Calculations on 3R-AgGaO$_{2}$ (uniaxially strained by +2% along [11$\bar{2}$0]) with QSGW yield a calculated direct gap E$_{g}$,dir of 4.312 eV. In the lab, unstrained AgGaO2 (Pna21) shows a band gap of 2.19 eV (powder).

Calculations on VMnIrNi (Pmmm) (uniaxially strained by -1% along [100]) with DFT-PBEsol (remark: doubtful) yield a magnetic moment per atom of 0.32 μ_B/atom.